Computed values

Formula  Symmetry  Case  Functional  Result  experimental value
InAlSb2  P-4m2  -  r2SCAN+rVV10  density 5.04 g/cm^3; E_compound − E_competing phases 8 meV atom⁻¹; atomization energy per atom 3.21 eV atom⁻¹  -
LiTaIr2  Fm-3m  -  r2SCAN meta-GGA  density 16.62 g/cm^3; E_compound − E_competing phases -134 meV atom⁻¹; atomization energy per atom 6.62 eV atom⁻¹; density of states at the Fermi level 0.05 per eV per atom  -
SrBePF  P4/nmm  -  HSE06 hybrid DFT  magnetization M 0.00 μB/atom  -
NaNi2CoO6 (001)  P2/m  spin-restricted  r2SCAN+U+rVV10  E_vac − E_VBM 6.38 eV  -
TiGe2O6  P4_2/mnm  -  r2SCAN+rVV10  magnetization M 0.00 μB/atom  -
Sb2O3  Fd-3m  F on O's site  r2SCAN+rVV10, against HSE06's band edges  donor transition level of the dopant below the conduction-band minimum 1.22 eV; EA − EV 2.92 eV; trap depth of the deepest defect level, relative to the nearest band edge 1.22 eV  -
Cu2Cd5InS8  Pm  -  r2SCAN meta-GGA  density 4.74 g/cm^3; E_compound − E_competing phases 42 meV atom⁻¹; atomization energy per atom 3.11 eV atom⁻¹; density of states at the Fermi level 0.42 per eV per atom  -
BiCuS2  P3m1  -  r2SCAN meta-GGA  cell volume per atom 21.6 A^3/atom  BiCuS2 (Pnma): volume 21.85 Å³/atom (diffraction)
MgRhVO4  Imma  -  SCAN  magnetization M 0.00 μB/atom  -
Ta3InC2S2 (0001)  P6_3/mmc  -  r2SCAN meta-GGA  work function Φ 3.54 eV  -
CoCuBe2 (112)  P4/mmm  -  r2SCAN meta-GGA  γ_surf 2.60 J m⁻²  -
Ti9Ge2N8  P6_3/mmc  -  r2SCAN meta-GGA  modulus of rigidity (G) 152 GPa; modulus of elasticity in tension 376 GPa  -
Ti5Fe4Hg2  I4/mmm  -  r2SCAN meta-GGA  formation energy from the elements -0.15 eV atom⁻¹  -
Na3Si2B6  P-3m1  -  r2SCAN+rVV10  density 2.16 g/cm^3; E_compound − E_competing phases 29 meV atom⁻¹; atomization energy per atom 4.72 eV atom⁻¹  -
HfCd  P4mm  -  r2SCAN meta-GGA  compression modulus 88 GPa  -
BiRuS  Pc  -  r2SCAN meta-GGA  compression modulus 125 GPa  -